formula  symmetry  system  theory  cell volume per atom [Å^3/atom]  experiment
CrSn(PO₄)₂  P2₁/m  -  r2SCAN+U  12.3  -
Y2MgNi2  Cmmm  -  r²SCAN  20.9  -
Ga₂SnO₄  Ama2  -  HSE06  15.1  -
Na₄Sr₂SiAs₄  Cmc2₁  -  HSE06  26.8  -
L12 Zr₃In  -  -  r²SCAN  22.3  volume = 22.18 Å³/atom (diffraction)
Sc  Fm3̄m  spin polarization neglected  r²SCAN  25.1  Sc (Fm-3m): volume = 23.41 Å³/atom (diffraction)
SrAgGe2  Cmcm  -  r²SCAN  23.0  -
Pt₃Ti(SO₄)₄  P1  -  r²SCAN  12.9  -
β-HgS  F4̄3m  -  r²SCAN  26.0  volume = 25.05 Å³/atom (diffraction)
Ho₈Cr₇O₂₈(NO₄)  I222  -  r2SCAN+U  12.7  -
Ba₈ZnSn₇O₁₆  Cm  -  r2SCANh  19.9  -
Sr₄V₄O₁₁  C2/c  -  HSE06  12.3  -
PrCu2Si2  I4/mmm  -  r²SCAN  16.6  -
Cd₃₁Be₈RhTe₄₀  P1  -  r2SCAN+rVV10  31.5  -
Cs₂NaTbCl₆  Fm3̄m  -  r2SCAN+rVV10  30.3  -
InSb₃S₆  Cmc2₁  -  HSE06+D3  24.3  -
Ag2CuFeO4  C2/m  -  r2SCAN+U  12.4  -
tetrataenite (FeNi)  -  -  r²SCAN  11.2  volume = 11.49 Å³/atom (diffraction)
BaSi  Cmcm  -  r²SCAN  31.6  volume = 30.97 Å³/atom (diffraction)
SrPb₃S₄  R3̄m  -  HSE06  26.9  -
V₅As₃  Pnma  -  r2SCAN+rVV10  14.9  -
HfSe₂S  P2₁/m  -  r2SCAN+D4  22.6  -
HfZrAg2Ga2  P-6m2  -  r²SCAN  18.0  -
LiGdZn2Ge2  P-3m1  -  r²SCAN  17.8  -